Calculated properties

Calculations on ordered Hg$_{0.5}$Mg$_{0.5}$Se (P3m1, no. 156) (P3m1 chemical order, 25% hetero-pairs) with r²SCAN yield a density of 5.691 g/cm³, a mean distance to the nearest neighbour of 2.612 Å, a lattice constant a of 4.299 Å and a lattice constant c of 27.92 Å.
Calculations on LiMg$_{2}$Hg (Fm$\bar{3}$m, no. 225) with r²SCAN yield a density of 5.621 g/cm³, a mean distance to the nearest neighbour of 2.907 Å, a lattice constant a of 6.714 Å and a mean distance from the Hg site to its 8 nearest neighbours of 2.907 Å.
Calculations on hafnium monochloride (R$\bar{3}$m, no. 166) with PBE+D3(BJ) yield a density of 8.298 g/cm³, a mean distance to the nearest neighbour of 2.605 Å, a lattice constant a of 3.352 Å, a lattice constant c of 26.41 Å and a mean distance from the Hf site to its 3 nearest neighbours of 2.605 Å. Experimentally, it has a = 3.37, c = 26.582 Å (Guinier X-ray powder diffraction).
Calculations on PbHg$_{5}$S$_{6}$ (Pm, no. 6) with GGA-PBE yield a density of 6.896 g/cm³, a mean distance to the nearest neighbour of 2.606 Å, a lattice constant a of 7.324 Å, a lattice constant b of 4.285 Å, a lattice constant c of 10.76 Å and a β of the conventional cell of 91.00 °.
With rev-vdW-DF2, we obtain for ScGe$_{2}$SbS$_{5}$ (P3m1, no. 156) a density of 4.069 g/cm³, a mean distance to the nearest neighbour of 2.628 Å, a lattice constant a of 3.811 Å, a lattice constant c of 15.32 Å and a mean distance from the S site to its first shell of neighbours of 2.707 Å.
With GGA-PBEsol, we obtain for zinc-blende gallium antimonide (F$\bar{4}$3m, no. 216) a density of 5.564 g/cm³, a mean distance to the nearest neighbour of 2.648 Å, a lattice constant a of 6.114 Å and a mean distance from the Sb site to its 4 nearest neighbours of 2.648 Å. In experiments on it, the density is 5.61 g/cm³ (cubic) and a = 6.09 Å (single crystal, 300 K).
With GGA-PBE, we obtain for Hf$_{3}$WFe$_{8}$ (P3m1, no. 156) a density of 11.85 g/cm³, a mean distance to the nearest neighbour of 2.548 Å, a lattice constant a of 4.873 Å, a lattice constant c of 7.946 Å and a mean distance from the W site to its 16 nearest neighbours of 2.868 Å.
With GGA-PBEsol, we obtain for barium metal (I4/mmm, no. 139) a density of 3.893 g/cm³, a mean distance to the nearest neighbour of 4.237 Å, a lattice constant a of 4.906 Å, a lattice constant c of 4.867 Å and a shortest distance from Ba to another atom of 4.237 Å. In experiments on Ba (Im-3m), the density is 3.59 g/cm³.
Calculations on BaFe2TiO6 (P4/mmm) with GGA-PBEsol (remark: doubtful) yield a density of 6.202 g/cm³, a mean distance to the nearest neighbour of 1.996 Å, a lattice constant a of 3.774 Å, a lattice constant c of 7.384 Å and a mean distance from the Ti site to its 12 nearest neighbours of 2.510 Å.
Calculations on lacunar spinel Mo$_{4}$AlS$_{8}$ (F$\bar{4}$3m, no. 216) ((001) in-plane biaxial strain of -1.5%) with GGA-PBEsol yield a density of 4.997 g/cm³, a mean distance to the nearest neighbour of 2.303 Å, a shortest distance from Al to its first shell of neighbours of 2.256 Å, a longest distance from Al to its first shell of neighbours of 2.256 Å and a strain normal to the (001) plane of 1.356 %.
Calculations on Ba$_{2}$AgSb (Fm$\bar{3}$m, no. 225) ((001) in-plane biaxial strain of -1.5%) with GGA-PBEsol yield a density of 6.176 g/cm³, a mean distance to the nearest neighbour of 3.532 Å, a shortest distance from Sb to its first shell of neighbours of 3.532 Å, a longest distance from Sb to its first shell of neighbours of 3.532 Å and a strain normal to the (001) plane of 1.052 %.
With GGA-PBEsol, we obtain for ordered Cd$_{0.5}$Zn$_{0.5}$S (P3m1, no. 156) a density of 4.580 g/cm³, a mean distance to the nearest neighbour of 2.373 Å, a lattice constant a of 3.938 Å, a lattice constant c of 6.532 Å and a mean distance from the S site to its 4 nearest neighbours of 2.428 Å.
Calculations on ordered Sn$_{0.5}$Si$_{0.5}$HfO$_{4}$ (Imm2, no. 44) with GGA-PBEsol yield a density of 7.828 g/cm³ and a mean distance to the nearest neighbour of 1.908 Å.
With GGA-PBEsol, we obtain for Sn$_{9}$C (Cm, no. 8) a density of 5.961 g/cm³, a mean distance to the nearest neighbour of 2.580 Å, a lattice constant a of 14.54 Å, a lattice constant b of 4.380 Å, a lattice constant c of 10.83 Å and a β of the conventional cell of 119.2 °.
With rev-vdW-DF2, we obtain for Zr$_{2}$TiMoS$_{8}$ (P2/m, no. 10) a density of 4.034 g/cm³, a mean distance to the nearest neighbour of 2.463 Å, a lattice constant a of 6.019 Å, a lattice constant b of 3.465 Å, a lattice constant c of 11.50 Å and a β of the conventional cell of 90.22 °.
With GGA-PBEsol, we obtain for La$_{8}$N$_{4}$O$_{3}$Se$_{3}$ (Pm, no. 6) a density of 6.196 g/cm³, a mean distance to the nearest neighbour of 2.454 Å, a lattice constant a of 7.138 Å, a lattice constant b of 3.879 Å, a lattice constant c of 14.10 Å and a β of the conventional cell of 94.42 °.
With GGA-PBEsol, we obtain for GaAl$_{5}$As$_{6}$ (Pm, no. 6) a density of 3.953 g/cm³, a mean distance to the nearest neighbour of 2.458 Å, a lattice constant a of 6.952 Å, a lattice constant b of 4.020 Å, a lattice constant c of 9.834 Å and a β of the conventional cell of 90.05 °.
With GGA-PBE, we obtain for anatase HfO2 (I41/amd) a density of 8.238 g/cm³, a mean distance to the nearest neighbour of 2.066 Å, a lattice constant a of 4.005 Å, a lattice constant c of 10.58 Å and a shortest distance from Hf to another atom of 2.066 Å. In experiments on HfO2 (phase not stated), the density is 10.2 g/cm³.
With GGA-PBEsol, we obtain for ordered MgHf$_{0.5}$Ti$_{0.5}$O$_{3}$ (P4/mmm, no. 123) a density of 5.071 g/cm³, a mean distance to the nearest neighbour of 2.069 Å, a lattice constant a of 3.945 Å, a lattice constant c of 7.806 Å and a mean distance from the Mg site to its 12 nearest neighbours of 2.783 Å.
With GGA-PBEsol, we obtain for Li$_{2}$SbNbO$_{6}$ (P4/m, no. 83) a density of 4.805 g/cm³, a mean distance to the nearest neighbour of 2.045 Å, a lattice constant a of 5.355 Å, a lattice constant c of 3.910 Å and a mean distance from the Sb site to its 6 nearest neighbours of 1.967 Å.
With GGA-PBEsol, we obtain for TaNb2Si3C6 (P3m1) a density of 5.977 g/cm³, a mean distance to the nearest neighbour of 1.958 Å, a lattice constant a of 3.207 Å, a lattice constant c of 16.32 Å and a mean distance from the Nb site to its 4 nearest neighbours of 2.056 Å.
With GGA-PBEsol, we obtain for Hg2SeTe (P-4m2) a density of 7.949 g/cm³, a mean distance to the nearest neighbour of 2.716 Å, a lattice constant a of 4.484 Å, a lattice constant c of 6.314 Å and a mean distance from the Hg site to its 4 nearest neighbours of 2.743 Å.
With GGA-PBEsol, we obtain for AgAuSn$_{6}$Bi$_{2}$ (C2, no. 5) a density of 9.169 g/cm³, a mean distance to the nearest neighbour of 2.891 Å, a lattice constant a of 6.607 Å, a lattice constant b of 11.95 Å, a lattice constant c of 6.584 Å and a β of the conventional cell of 90.20 °.
Calculations on Ca2ScTaO6 (P4/mmm) with GGA-PBE yield a density of 5.104 g/cm³, a mean distance to the nearest neighbour of 2.115 Å, a lattice constant a of 4.014 Å, a lattice constant c of 8.119 Å and a mean distance from the Sc site to its 6 nearest neighbours of 2.040 Å.